First-principles data

r2SCAN predicts that oxygen-deficient perovskite Ca₂Mn₂O₅ has a largest single-site spin moment (m_max) of 3.670 μB.
r2SCAN predicts that SrMnBi₂ (space group I-4m2) has a largest single-site spin moment (m_max) of 4.095 μB. As measured, SrMnBi2 (I4/mmm) has an ordered moment of 3.75 μB (single crystal, for Mn, 10 K, single-crystal neutron diffraction).